First-principles data

Formula	Space group	Case	Theory	Atomic volume [A^3/atom]	lab value
Ca3Ho4O9	C2/m	-	DFT (r2SCAN)	14	-
B2 V1	I4$_1$/amd	-	DFT (PBE)	8	B2 V1 (P6/mmm): volume 7.93 Å³/atom (295 K, diffraction)
CoMnF4	P2/m	-	r2SCAN+U	13	-
F4 Mn1 V1	Cmmm	-	DFT (r2SCAN)	13	-
Ba1 F6 Li1 Mg1 Tl1	F$\bar{4}$3m	-	hybrid DFT (HSE06)	14	-
YNbC2	P63/mmc	-	DFT (r2SCAN)	13	-
Ga2(HPO3)3	P1	-	DFT (PBE)	17	Ga2(HPO3)3 (P63/m): volume 11.55 Å³/atom (diffraction)
B3 C3 Y1	Pm$\bar{3}$n	treated as non-magnetic	DFT (PBE)	8	-
Cs3AcI6	R-3	-	DFT (PBE)	65	-
Cl4 Li2 Mn1	Fd$\bar{3}$m	-	r2SCAN+rVV10	20	-
trigonal YOF	-	-	DFT (PBE)	13	volume 13.10 Å³/atom (diffraction)
F3 Fe1	Cmcm	-	r2SCAN+U	14	F3 Fe1 (R-3c): volume 12.98 Å³/atom (diffraction)
H4 Na2 Pt1	P4/mmm	-	r2SCANh	13	H4 Na2 Pt1 (I4/mmm): volume 13.49 Å³/atom (diffraction)
Ca1 Li1 P1	Pnma	-	DFT (PBE)	19	-
F6 Ti1 V1	Fm$\bar{3}$m	-	r2SCANh	15	-
Cr1 I4 Rb2	Cmce	-	r2SCAN+rVV10	41	-
Ge1 Mn1 Pd2	P6$_3$/mmc	-	DFT (r2SCAN)	16	-
Al2 La3 Sm1	P2$_1$/m	-	DFT (r2SCAN)	30	-
Na3AlP2	Ibam	-	DFT (r2SCAN)	22	volume 22.63 Å³/atom (diffraction)
F7 Re1	P$\bar{1}$	-	r2SCAN+rVV10	13	-
C1 F1 K1 Mn1 O3	P$\bar{6}$c2	-	r2SCAN+U	14	-
RbAgCoF6	P4/nmm	-	r2SCAN+U	16	-
K2 Mn2 O17 V9	P1	-	r2SCAN+U	12	-
As1 Te2 Ti2	P$\bar{3}$m1	-	r2SCAN+D4	24	-
Co1 Fe3 Y2	P6$_3$/mmc	-	DFT (PBE)	16	-
CdNi2F6	P42/mnm	-	r2SCAN+U	12	-
Ir1 Sn1 Zr1	P$\bar{6}$2m	-	DFT (PBE)	20	volume 18.88 Å³/atom (diffraction)
zircon-type LuPO$_4$	I4$_1$/amd	-	PBE0	12	volume 11.45 Å³/atom (diffraction)
Co1 Mn1 O6 Y2	P2$_1$/c	-	DFT (r2SCAN)	11	-
La1 Na1 S2	R$\bar{3}$m	-	r2SCAN+rVV10	26	-
Ga2 K1 Pt4	I4/mcm	-	DFT (r2SCAN)	18	-
Li3Fe2O5	C2/m	-	r2SCAN+U	9	-